MgNaBO$_{3}$ in C2/c, #15 by HSE06 -> net magnetic moment μ 0.00 Bohr magnetons per atom
La4PtSe3 in R-3m by r2SCAN+rVV10 -> net magnetic moment μ 0.00 Bohr magnetons per atom
MgZn2-type Fe$_{2}$Sc by r²SCAN -> net magnetic moment μ 1.14 Bohr magnetons per atom; vs measured: net moment = 0.773 μB/atom (at 4 K, from magnetisation isotherms, on a powder)
Bi$_{2}$LaLi in P4/nmm, #129 by r2SCANh -> net magnetic moment μ 0.00 Bohr magnetons per atom